Compound & Symmetry & System & Theory & Result & measured \\
\hline
CaNi8Zn4 & I4/mmm & (110) surface, no spin & DFT (r2SCAN) & specific surface energy 1.66 J m⁻² & - \\
Pr3Si2 & R-3, No. 148 & - & DFT-PBEsol & bulk modulus B_0 52 GPa & - \\
LaGeTaO6 & P312, No. 149 & - & DFT (r2SCAN) & formation enthalpy -2.92 eV per atom & - \\
Hf6N & P-31m, No. 162 & - & DFT (r2SCAN) & formation enthalpy -0.60 eV per atom & - \\
ZnSeO3 & Pnma, No. 62 & - & r2SCAN+rVV10 & bulk modulus B_0 105 GPa & - \\
YInO3 & Pnma & - & hybrid DFT (HSE06) & computed band gap E_g 4.30 eV & YInO3 (P63cm): band gap 3.8 eV (powder, diffuse reflectance edge) \\
LiIn2AlSb2Te2 & P-421m, No. 113 & - & r2SCAN+rVV10 & cell volume per atom 32.1 Å³ per atom & - \\
naquite (FeSi) & - & (221) facet & DFT (r2SCAN) & specific surface energy 2.22 J m⁻² & - \\
Fe2AlB2 & Pbam, No. 55 & - & DFT (r2SCAN) & shear modulus 163 GPa; Young's modulus E 399 GPa & Fe2AlB2 (Cmmm): shear modulus 107.7 GPa (298 K, mechanical resonance), Young's modulus 264.5 GPa (298 K, mechanical resonance) \\
MnSn2O6 & P42/mnm, No. 136 & - & r2SCAN+U & shear modulus 107 GPa; Young's modulus E 275 GPa & - \\
(10-12)-oriented TaIr7 surface & P-6m2, No. 187 & - & DFT (r2SCAN) & specific surface energy 2.92 J m⁻² & - \\
AgIn15Mo8O48 & Cm, No. 8 & - & r2SCANh & cell volume per atom 12.2 Å³ per atom & - \\
NaLi11Cu6Sn5Ge & P3m1, No. 156 & - & r2SCAN, with faces that a learned potential relaxed and DFT didn't & E_form of a 5 nm particle from MLFF-relaxed slabs not re-relaxed in DFT -0.200 eV per atom & - \\
W6Fe6C & Fd-3m & - & DFT (r2SCAN) & maximum local magnetic moment 2.59 μB; magnetisation μ_0M 0.98 T; unsigned degree of spin polarisation at E_F 17 %; E(lowest non-FM order) − E(FM) 104 meV per magnetic atom & - \\
YSnNbO6 & P21/c, No. 14 & - & DFT (r2SCAN) & magnetic moment 0.00 μB per atom & - \\
Mg6In2O9 & P-31m, No. 162 & - & a learned potential, on a structure that the potential relaxed and DFT didn't & volume after relaxation with a machine-learning interatomic potential instead of DFT 10.38 Å³ per atom; MLIP formation energy (MLIP-relaxed structure, no DFT relaxation) -2.694 eV per atom; MLIP energy above competing phases (MLIP-relaxed structure, no DFT relaxation) 75 meV per atom & - \\
Ag2Cd2P3S9 & C2, No. 5 & - & r2SCAN+U, scaled to measurement & r2SCAN+U-derived photon energy of Mn(II) emission 1.63 eV & - \\
(010)-oriented Ba7Al2Bi surface & Cmc21, No. 36 & - & DFT (r2SCAN) & ΔE_ads of undissociated N2 at the r²SCAN level -2.35 eV & - \\
Cs2MgS2 & Ibam, No. 72 & - & hybrid DFT (HSE06) & computed band gap E_g 3.85 eV & - \\
Ca2NiV2O9 & P-1, No. 2 & - & r2SCAN+U & bulk modulus B_0 78 GPa & - \\
VO(AsO4)·3H2O & P-4, No. 81 & - & hybrid DFT (HSE06) & computed minimum direct energy gap 3.98 eV; computed band-gap energy (incl. SOC) 3.86 eV & - \\
(110)-oriented TaNb4S4 surface & I4/m, No. 87 & - & RPBE & DFT-RPBE CO adsorption energy -1.18 eV & - \\
RbScTeS & R-3m, No. 166 & - & r2SCAN+rVV10 & magnetic moment 0.00 μB per atom & - \\
K5SbH3I & P4mm, No. 99 & - & r2SCAN+rVV10 & D_calc 2.50 g/cm^3; E_compound − E_competing phases 32 meV per atom & - \\
MgGa2GeO6 & R3, No. 146 & - & PBE0 & formation enthalpy -2.06 eV per atom & - \\
La2LuAlSi2O10 & P-1, No. 2 & - & DFT (r2SCAN) & shear modulus 61 GPa; Young's modulus E 159 GPa & - \\
Sc2SeS & R-3m, No. 166 & - & DFT (r2SCAN) & magnetic moment 0.00 μB per atom & - \\
downeyite (SeO2) & - & - & a fit to the RPA's screening (on r2SCAN's bands) & inverse range of the dielectric screening 1.30 Å⁻¹ & - \\
ScAsS & Cmce, No. 64 & - & DFT (r2SCAN) & cell volume per atom 18.2 Å³ per atom & - \\
BiGaF8 & P-1, No. 2 & - & HSE06+D3 & computed band gap E_g 5.07 eV & - \\
CsGaTe2 & I4/mcm & - & r2SCAN+rVV10 & formation enthalpy -0.86 eV per atom & - \\
NiPt2Si3 & P212121, No. 19 & - & DFT (r2SCAN) & magnetic moment 0.00 μB per atom & - \\